Computed values

WC gives the (001) surface of MoFe2B4 (Immm) (18.8 Å film) a density of states within about 0.2 eV of the Fermi level of 0.486 states/eV per atom, a spin polarisation near the Fermi level of -55.28 % and a largest spin moment on one atom of 1.843 μB. HSE03 predicts that Ag2Br3Li (P2/m, monoclinic) has a calculated widest gap near the Fermi level of 2.022 eV and a calculated gap between filled and empty levels of 2.022 eV. MACE-MPA-0 (machine-learned potential) predicts that the (001) facet of Fe3Mn2 (C2/m, monoclinic) (4.4 Å film) has a surface energy of 2.43 J/m². DFT (LDA) predicts that a nanosheet of CTe2Ti2 (I4/mmm, tetragonal) (1 layer) has a work function of 4.76 eV. DFT (PBE) predicts that the (010) facet of HfO2 (Pca21, orthorhombic) (5.0 Å film) has a surface energy of 1.57 J/m². r2SCAN+D3(BJ) gives a nanosheet of rhombohedral BiI3 (1 layer) a mean distance to the nearest neighbour of 3.094 Å, a height between the outermost atoms of 3.626 Å and a lattice constant a of 7.608 Å. DFT (LDA) predicts that a slab cut parallel to the (110) plane of GaMn (about 9 Å thick ({100} on the underlying cubic axes)) has a lattice constant a of 3.490 Å, a lattice constant b of 3.745 Å, a mean distance to the nearest neighbour of 2.530 Å and a height between the outermost atoms of 7.720 Å. DFT (r2SCAN) predicts that neutral Sc_Al in AlSc (R-3m, rhombohedral) (under +4.5% of biaxial strain in the (111) plane, 32-atom cell, Sc-rich) has a defect formation energy of -0.31 eV. DFT (LDA) gives neutral V_Si (10-fold site) in Si3Ta5 (Fmmm, orthorhombic) (32-atom cell, Si-rich) a defect formation energy of 4.49 eV. In the lab, AlN (P63mc) shows a volume of 10.43 Å³/atom (diffraction). DFT (r2SCAN) predicts that 3C-AlN has a volume of 10.4 Å³ per atom. DFT (PBEsol) predicts that the (0001) surface of Gd2O3 (R-3c) (10.1 Å film) has an ionization potential of 2.85 eV. In the lab, bulk KF (Fm-3m) shows a band gap of 11.0 eV. HSE06@PBE gives the (110) surface of KF (Fm-3m) (3.8 Å film) a calculated smallest direct gap of 6.777 eV.